DFT results

C6H8N10O10 (space group P-1) (+0.8% biaxial strain in the (010) plane) was studied in rVV10, where its mean atomic volume equals 10 Å3/atom. Experiment gives unstrained C6H8N10O10 (P-1) a volume of 10.11 Å³/atom (173 K, diffraction).
C6H4BCl3N2Se (space group No. 12) (pressurized to 3 GPa) was studied in r2SCAN+rVV10, where its mean atomic volume equals 12 Å3/atom. As measured, C6H4BCl3N2Se (C2/m) at ambient pressure has a volume of 14.43 Å³/atom (296 K, diffraction).
Within PBEsol, Al6 La1 Mn1 (space group No. 123) (FM spin arrangement) is found to have a mean atomic volume of 19 Å3/atom.
Within PBEsol, Ag2 O6 P1 Ta1 (space group No. 12) is found to have a mean atomic volume of 13 Å3/atom.
Within r2SCAN+D3(BJ), Al2 In2 S1 Te3 (space group No. 156) (+2% biaxial strain parallel to (0001)) is found to have a mean atomic volume of 32 Å3/atom.
Al2 C1 N1 Ti4 (space group No. 162) (pressurized to 15 GPa) was studied in PET-OMAD-S (machine-learned potential), where its mean atomic volume equals 12 Å3/atom.
Within r2SCAN, RhAg7 (space group Fm-3m) is found to have a mean atomic volume of 17 Å3/atom.
Within PBEsol, Ag3 K1 O6 Rb2 (space group No. 12) is found to have a mean atomic volume of 17 Å3/atom.
Within r2SCAN, Al6 Cu5 Ru1 (space group No. 65) is found to have a mean atomic volume of 13 Å3/atom.
Al3 Co4 Cu1 (space group No. 47) (pressurized to 1.5 GPa) was studied in MACE-MPA-0 (machine-learned potential), where its mean atomic volume equals 11 Å3/atom.
Within r2SCAN+D3(BJ), C20H16Br2 (space group No. 2) (-0.8% biaxial strain parallel to (001)) is found to have a mean atomic volume of 10 Å3/atom. Experimentally, unstrained C20H16Br2 (P-1) has a volume of 10.60 Å³/atom (133 K, diffraction).
La4InGa3O12 (space group P-1) was studied in PBEsol, where its mean atomic volume equals 12 Å3/atom.
Within r2SCAN+D3(BJ), Nb1 Se8 Ti3 (space group No. 187) is found to have a mean atomic volume of 22 Å3/atom.
Within PBEsol, MgRuAl (space group Amm2) is found to have a mean atomic volume of 15 Å3/atom.
Ag1 Al1 Co2 Te4 (space group No. 121) was studied in r2SCAN (remark: not the ground state; doubtful), where its mean atomic volume equals 26 Å3/atom.
Within vdW-DF-cx, Br6 Rb1 V1 (space group No. 216) (under uniaxial strain of +3% in the [001] direction) is found to have a mean atomic volume of 32 Å3/atom.